Computed values

Crystal, Symmetry, Theory, Remark, Result, experiment
PdPtI4, C2/c, HSE06, -, calculated lowest direct bandgap 1.71 eV, -
Be2MoI2Cl5, Pma2, r2SCAN+U, -, volume 31.1 Å3/atom, -
Zr6NiAl2, P-62m, r2SCAN, -, volume 20.3 Å3/atom, -
LaIr2P2, I4/mmm, PBE, -, volume 18.2 Å3/atom, -
Lu5Si6O17I5, Fmmm, r2SCAN+rVV10, -, enthalpy of formation -2.98 eV/atom, -
Ni2WSi, P3m1, r2SCAN, -, net magnetic moment μ 0.13 μB/atom, -
PdSeS, Pc, vdW-DF3-opt2, -, net magnetic moment μ 0.00 μB/atom, -
Fe2CuGe2, Pmma, r2SCAN, -, volume 13.5 Å3/atom, volume = 13.39 Å³/atom (diffraction)
HfCuSn, P6_3mc, PBE, -, incompressibility 108 GPa, -
monoclinic NaSbS2, C2/c, PBE, -, volume 24.8 Å3/atom, NaSbS2 (P-1): volume = 23.95 Å³/atom (diffraction)
huntite-type LaFe3(BO3)4, -, r2SCAN, -, calculated energy band gap 1.90 eV, -
AgHgSBr, Pmma, r2SCAN+D4, -, net magnetic moment μ 0.00 μB/atom, -
La2NiMnO6, I4/m, PBE, -, volume 11.7 Å3/atom, -
Rb2AgMoF6, Fm-3m, r2SCAN+U, the magnetic order is undecided, net magnetic moment μ 0.30 μB/atom, -
BaAl2O4, Ama2, HSE06, -, calculated energy band gap 5.71 eV, BaAl2O4 (P63): band gap = 5.8 eV (approximate)
KAg4AsO4, F-43m, HSE06, -, calculated lowest direct bandgap 2.70 eV, -